monoclinic brownmillerite Ca2Co2O5 (P2/c): theory against experiment

Volume. Calculations give 12.12 Å³/atom with r2SCAN+U. Measurements give 11.94 Å³/atom (240 K, diffraction).